We ran PET-OMat-S (machine-learned potential) on SrZrSe$_3$ (space group P6$_3$/mmc) (at a pressure of 2 GPa) and found that its volume is 27 Å³/atom. When In$_5$B$_2$N$_7$ (space group R3m) is calculated with r2SCAN, the density is 6.362 g/cm³, the mean distance to the nearest neighbour is 1.900 Å, the lattice constant a is 3.316 Å, the lattice constant c is 57.05 Å and the mean distance from the In site to its 4 nearest neighbours is 2.115 Å. We ran PBEsol on In$_4$YSc$_3$N$_8$ (space group P3m1) (-2% (11-20) biaxial strain) and found that its energy relative to the unstrained cell is 5.584 meV/atom and its mean in-plane stress, positive in tension is -2.682 GPa. When PtFe$_2$ (space group C2/m) is calculated with PBE, the magnetic moment is 2.0 μB/atom. We ran PBEsol on BaPbZr$_2$O$_6$ (space group Amm2) and found that its volume is 15 Å³/atom. When 18R-ZnS (+1% (0001) biaxial strain) is calculated with PBE, the energy relative to the unstrained cell is 1.592 meV/atom and the mean in-plane stress, positive in tension is 1.415 GPa. When an ultrathin sheet of HfZrS$_2$Se$_2$ (strained -1.5% along both in-plane axes) is calculated with PBE, the energy relative to the unstrained cell is 5.030 meV/atom and the mean in-plane stress, positive in tension is -1.366 N/m. When Ta$_3$Nb$_3$Sn$_2$ (space group Pmm2) is calculated with PBE, the density of states within about 0.2 eV of the Fermi level is 1.161 states/eV per atom. We ran PBE on scheelite-type HfSiO$_4$ and found that its volume is 10 Å³/atom. Experimentally, HfSiO4 (I41/amd) has a volume of 10.73 Å³/atom (diffraction). We ran LDA on In$_2$GaNAs$_2$ (space group Imm2) and found that its volume is 21 Å³/atom. We ran PBE on TaNbP2 (space group Imm2) (+3% biaxial strain in the (100) plane) and found that its volume is 17 Å³/atom. When Cs$_3$AgO (space group P6$_3$/mmc) (-1% (10-10) biaxial strain) is calculated with PBEsol, the lattice constant c is 7.003 Å, the density is 4.574 g/cm³, the mean distance to the nearest neighbour is 3.010 Å, the shortest distance from Cs to its first shell of neighbours is 2.779 Å, the longest distance from Cs to its first shell of neighbours is 2.785 Å and the strain normal to the (10-10) plane is 0.414 %.